We ran DFT (r2SCAN) on CaPtPb₂O₆ [Cmmm] (uniaxial [100] strain of +4.5%) and found that its unit-cell parameter a is 7.907 angstrom, its lattice parameter b is 10.52 angstrom, its cell length c is 3.451 angstrom, its calculated density is 8.624 g/cm3, its mean NN distance is 2.126 angstrom and its shortest center-to-vertex distance in the Pt coordination polyhedron is 2.003 angstrom.
Experimentally, SrZn2P2 (P-3m1) has a = 4.1 Å (powder, Guinier X-ray diffraction). When SrZn₂P₂ [P3̄m1] is calculated with DFT (PBEsol), the unit-cell parameter a is 4.050 angstrom, the cell length c is 7.024 angstrom, the calculated density is 4.667 g/cm3 and the mean NN distance is 2.552 angstrom.
We ran r²SCAN+D3(BJ) on AsP [P3̄m1] (P = 4 GPa) and found that its unit-cell parameter a is 3.378 angstrom, its cell length c is 7.967 angstrom, its calculated density is 4.468 g/cm3, its mean NN distance is 2.347 angstrom, its shortest center-to-vertex distance in the P coordination polyhedron is 2.347 angstrom and its d_max from P to its first coordination shell is 2.347 angstrom.
In experiments on V2O5 (alpha, orthorhombic layered, Pmmn), a = 11.512, b = 4.371, c = 3.564 Å (Pmnm setting, X-ray diffraction, on the paper's own axes). In experiments on unstrained V2O5 (orthorhombic, Pmmn), the density is 3.35 g/cm³. When alpha-vanadium pentoxide (+3% biaxial strain parallel to (100)) is calculated with DFT (r2SCAN), the unit-cell parameter a is 3.475 angstrom, the lattice parameter b is 11.86 angstrom, the calculated density is 3.251 g/cm3, the mean NN distance is 1.684 angstrom, the d_max from O to its first coordination shell is 2.097 angstrom and the strain along the (100) plane normal is -1.867 %.
We ran DFT (r2SCAN) on Ge₂Sn₄Se₅Te [P3m1] (-0.5% biaxial strain parallel to (112̄0)) and found that its unit-cell parameter a is 4.153 angstrom, its cell length c is 21.72 angstrom, its calculated density is 5.827 g/cm3, its mean NN distance is 2.806 angstrom, its shortest center-to-vertex distance in the Ge coordination polyhedron is 2.707 angstrom and its d_max from Ge to its first coordination shell is 3.121 angstrom.
Experiment gives NiSi2P3 (Imm2) a = 3.505, b = 11.071, c = 5.307 Å (X-ray diffraction, on the paper's own axes). We ran DFT (r2SCAN) on NiSi₂P₃ [Imm2] and found that its unit-cell parameter a is 3.508 angstrom, its lattice parameter b is 11.08 angstrom, its cell length c is 5.290 angstrom, its calculated density is 3.355 g/cm3, its mean NN distance is 2.208 angstrom and its shortest center-to-vertex distance in the P coordination polyhedron is 2.171 angstrom.
In experiments on Pt2Al3 (P-3m1), a = 4.208, c = 5.172 Å (Ni2Al3 type). In experiments on Pt2Al3 (phase not stated), the density is 9.862 g/cm³ (phase stable below 1794 K, X-ray). When Pt2Al3 [P-3m1] is calculated with DFT (r2SCAN), the unit-cell parameter a is 4.206 angstrom, the cell length c is 5.194 angstrom, the calculated density is 9.829 g/cm3 and the mean NN distance is 2.513 angstrom.
When KAlSbH [R3m] (-1% biaxial strain in the (0001) plane) is calculated with DFT (r2SCAN), the unit-cell parameter a is 4.316 angstrom, the cell length c is 19.14 angstrom, the calculated density is 3.047 g/cm3, the mean NN distance is 2.181 angstrom, the shortest center-to-vertex distance in the K coordination polyhedron is 2.749 angstrom and the d_max from K to its first coordination shell is 2.749 angstrom.
We ran DFT (r2SCAN) on chromium diarsenide [C2/m] and found that its unit-cell parameter a is 8.841 angstrom, its lattice parameter b is 3.202 angstrom, its cell length c is 7.399 angstrom, its calculated density is 7.398 g/cm3, its mean NN distance is 2.462 angstrom and its conventional-cell β is 120.1 deg.
Measurements on Mn4N (Pm-3m) at ambient pressure find a density of 6.789 g/cm³ (X-ray density). Measurements on Mn4N (ε, cubic perovskite type, Pm-3m) at ambient pressure find a = 3.872 Å (293 K, X-ray diffraction). We ran DFT (r2SCAN) on ε-tetramanganese nitride (P = 12 GPa) and found that its unit-cell parameter a is 3.843 angstrom, its calculated density is 6.838 g/cm3, its mean NN distance is 2.081 angstrom, its shortest center-to-vertex distance in the Mn coordination polyhedron is 1.922 angstrom, its d_max from Mn to its first coordination shell is 2.718 angstrom and its change in cell volume is -10.22 %.
When La3InO (Pm-3m) at ambient pressure is measured, a = 5.19 Å (powder). We ran DFT (r2SCAN) on antiperovskite La₃InO [Pm3̄m] (P = 0.5 GPa) and found that its unit-cell parameter a is 5.074 angstrom, its calculated density is 6.959 g/cm3, its mean NN distance is 2.747 angstrom, its shortest center-to-vertex distance in the O coordination polyhedron is 2.537 angstrom, its d_max from O to its first coordination shell is 2.537 angstrom and its change in cell volume is -0.679 %.
In the lab, ZnO (Fm-3m) shows a = 4.28 Å (powder, energy-dispersive synchrotron X-ray diffraction) and a density of 6.91 g/cm³ (rock salt). We ran r²SCAN+D3(BJ) on rock-salt ZnO [Fm-3m] and found that its unit-cell parameter a is 4.251 angstrom, its calculated density is 7.034 g/cm3, its mean NN distance is 2.126 angstrom and its avg. distance from Zn to its 6 NNs is 2.126 angstrom.